Computed values

NaTlSb2Se4 (space group C2/m) | PBE+D3 | volume: 28 Å³/atom
cobalt monoboride (CoB) (space group Pnma, No. 62), at p = 2.5 GPa | rSCAN | calculated band gap: 0.0 eV; vs lab value: CoB (Pnma) at ambient pressure: band gap = 0 eV (a metal, no gap)
platinum monogermanide (PtGe) (space group P6_3mc, No. 186) | GGA-PBEsol | volume: 17 Å³/atom; vs lab value: PtGe (Pnma): volume = 16.14 Å³/atom (diffraction)
Sn7CuO8 (space group Cm, No. 8) | rev-vdW-DF2 | density: 5.887 g/cm³ | mean distance to the nearest neighbour: 2.155 Å | lattice constant a: 6.919 Å | lattice constant b: 3.619 Å | lattice constant c: 23.04 Å | β of the conventional cell: 90.83 °
Hg2GaAlO4 (space group P-3m1, No. 164) | r²SCAN (remark: doubtful: it includes the strain energy of another functional's geometry) | energy of formation: -1.7 eV/atom
InBSb2 (space group R3m, No. 160) | GGA-PBEsol | density of states within about 0.2 eV of the Fermi level: 0.224 states/eV per atom | mean Fermi velocity: 4.495 10⁵ m/s
Ba2CaWO6 (space group Fm-3m), +1.6% biaxial strain in the (001) plane, other dimensions held | GGA-PBEsol | mean in-plane stress, positive in tension: 4.432 GPa
W2MoGe3Si3 (space group I4mm), -1% biaxial strain in the (001) plane | r²SCAN | volume: 14 Å³/atom
Ba2TiMoO6 (space group P4/mmm, No. 123) | SevenNet-l3i5 (machine-learned potential) | volume: 14 Å³/atom
Sn3As5 (space group R3m, No. 160), at p = 1 GPa | GGA-PBEsol (remark: doubtful) | density of states within about 0.2 eV of the Fermi level: 0.296 states/eV per atom
Zr2Rh (space group I4/mcm), -0.75% biaxial strain in the (001) plane | r²SCAN | volume: 20 Å³/atom
SrNb2C2 (space group P2/m, No. 10) | GGA-PBEsol | volume: 17 Å³/atom
B2CTe (space group P3m1, No. 156) | DFT-LDA | calculated band gap: 0.0 eV
WGe2 (space group P6222) | revTPSS | energy of formation: 0.0 eV/atom
LaCu2AlO4 (space group C2/m, No. 12), at p = 10 GPa | SevenNet-l3i5+D3(BJ) (machine-learned potential) | volume: 12 Å³/atom
Ba2TiSnO6 (space group Pmm2, No. 25), +2.4% biaxial strain in (100), no Poisson relaxation | GGA-PBE (remark: doubtful) | hole mass (harmonic mean over directions): 1.191 m_e | energy relative to the unstrained cell: 12.83 meV/atom
lead zirconate (PbZrO3) (space group P4mm, No. 99), same cell size and shape as PbTiO3 | AM05 (remark: doubtful: it relaxed to a cell whose proportions differ from the given one's by over 8%) | calculated smallest direct gap: 2.473 eV
Zr3Ta3Ga4 (space group Amm2, No. 38) | PET-OMat-S (machine-learned potential) | bulk modulus: 136 GPa
Sn2Si4CGe5 (space group Cm, No. 8), at p = 6 GPa | GGA-PBE | volume: 20 Å³/atom
Na2Mg2GeSe (space group Pmm2, No. 25) | GGA-PBEsol | density: 2.544 g/cm³ | mean distance to the nearest neighbour: 2.769 Å | lattice constant a: 4.533 Å | lattice constant b: 4.659 Å | lattice constant c: 7.609 Å | mean distance from the Ge site to its 3 nearest neighbours: 2.549 Å
PbSi2C3 (space group P3m1) | MACE-MPA-0+D3(BJ) (machine-learned potential) | volume: 13 Å³/atom
Ga3AsSb2 (space group I-4m2, No. 119), (001) in-plane biaxial strain of +1.5% | PET-OMat-S+D3(BJ) (machine-learned potential) | energy relative to the unstrained cell: 3.200 meV/atom | mean in-plane stress, positive in tension: 1.240 GPa
Zr2SSe3, sheet | DFT-LDA | ionization energy: 5.8 eV
TaSiC2 (space group P3m1, No. 156) | rSCAN | calculated band gap: 0.0 eV